First-principles data

Task: estimate the optB86b-vdW result for GdScS3 (space group Pnma).
Answer: lattice constant a 7.051 Å, lattice constant b 9.448 Å and lattice constant c 6.353 Å
Experimentally, GdScS3 (Pnma) has a = 7.036, b = 9.457, c = 6.383 Å (diffraction, on the paper's own axes).

Task: estimate the r²SCAN+D4 result for HoAu3 (space group Pmmn).
Answer: lattice constant a 4.976 Å, lattice constant b 6.090 Å and lattice constant c 5.086 Å
In the lab, it shows a = 4.966, b = 6.06, c = 5.086 Å (diffraction, on the paper's own axes).

Q: What does vdW-DF-cx give for PbVO3Cl (space group Pnma)?
A: The lattice constant a is 10.016 Å, the lattice constant b is 5.255 Å and the lattice constant c is 7.113 Å.
Experimentally, PbVO3Cl (Pnma) has a = 10.058, b = 5.289, c = 7.187 Å (single crystal, 298 K, single-crystal X-ray diffraction, on the paper's own axes).

Task: estimate the PBE+D3 result for chalcopyrite CuFeS2 (remark: D3 may have made this false).
Answer: lattice constant a 5.183 Å and lattice constant c 10.201 Å
In the lab, it shows a = 5.25 Å (chalcopyrite, 298 K).

Task: estimate the optB86b-vdW result for Cr2GaC (space group P6_3/mmc).
Answer: lattice constant a 2.862 Å and lattice constant c 12.424 Å
Experimentally, Cr2GaC (P63/mmc) has a = 2.898, c = 12.651 Å (Cr2AlC type).

Q: What does LAK give for B20 OsSi?
A: The lattice constant a is 4.777 Å.
Measurements on OsSi (P213) find a = 4.729 Å (cubic FeSi type, 300 K).

Task: estimate the RPBE result for SrTa2O6 (space group Pnma).
Answer: lattice constant a 11.260 Å, lattice constant b 7.760 Å and lattice constant c 5.735 Å
Experiment gives it a = 11.013, b = 7.632, c = 5.621 Å (diffraction, on the paper's own axes).

Q: What does vdW-DF2 give for CoTiO3 (space group R-3)?
A: The lattice constant a is 5.169 Å and the lattice constant c is 14.248 Å.
Experiment gives it a = 5.066, c = 13.918 Å (ilmenite type, 298 K, X-ray diffraction).